- Ga2AlN3 in Immm: optB88-vdW calculated band gap 0.87 eV [measured: Ga2AlN3 (alloy, P63mc): band gap 4.09 eV (film, photoluminescence peak)]